{"compound": "Sc3TaO7", "space_group": "C222_1", "method": "mBJ", "mean electron mass [m_e]": 1.73}
{"compound": "half-Heusler TiPtSn", "method": "GGA-PBEsol", "lattice constant a [Å]": 6.154, "density [g/cm³]": 10.30, "mean distance to the nearest neighbour [Å]": 2.665, "shortest distance from Ti to its first shell of neighbours [Å]": 2.665, "longest distance from Ti to its first shell of neighbours [Å]": 2.665, "experiment": "a = 6.16 Å (diffraction)"}
{"compound": "ordered In0.5Ga0.5As", "space_group": "P3m1", "method": "PET-OMat-S (machine-learned potential)", "energy of formation [eV/atom]": -0.25}
{"compound": "B1 LaTe", "method": "GGA-PBE", "bulk modulus [GPa]": 55, "experiment": "bulk modulus = 55 GPa"}
{"compound": "Mg2Cd2SeTe3", "space_group": "Pmmm", "method": "DFT-LDA", "remark": "doubtful", "density of states within about 0.2 eV of the Fermi level [states/eV per atom]": 0.201}
{"compound": "Sb4Bi3Br3", "space_group": "C2/m", "method": "PET-OMat-S (machine-learned potential)", "lowest optical phonon at the zone centre (negative if imaginary) [cm⁻¹]": -50.15}
{"compound": "ZrTi4Nb3N8", "space_group": "R3m", "system": "external pressure of 10 GPa", "method": "DFT-LDA", "density of states within about 0.4 eV of the Fermi level [states/eV per atom]": 0.378}
{"compound": "ordered MnSe0.5Te0.5", "space_group": "P3m1", "method": "MACE-MPA-0 (machine-learned potential)", "remark": "not the ground state", "volume [Å³/atom]": 29.6}
{"compound": "AuCu", "space_group": "Pm-3m", "method": "MS2", "calculated band gap [eV]": 0.00}
{"compound": "GaAs", "method": "GW (G₀W₀@PBE)", "calculated smallest direct gap [eV]": 1.208, "experiment": "band gap = 1.4 eV (zincblende)"}
{"compound": "NbW3S8", "space_group": "Pm", "method": "rev-vdW-DF2", "energy of formation [eV/atom]": -0.86}
{"compound": "AgZn2GaS4", "space_group": "Pmn2_1", "method": "HSE06@PBE", "calculated smallest direct gap [eV]": 2.824}